Computed values

When InMgGe [No. 216] is calculated with PET-OMAD-S (machine-learned potential), the heat of formation is -0.01 eV per atom.

Experimentally, ScN (Fm-3m) has a highest zone-centre phonon of 340.7 cm⁻¹ (film, spectroscopic ellipsometry). We ran PET-OMat-S (machine-learned potential) on rock-salt ScN [Fm-3m] (+1.5% biaxial strain in the (001) plane) (remark: without LO-TO splitting) and found that its highest optical phonon frequency at Γ is 310 cm⁻¹.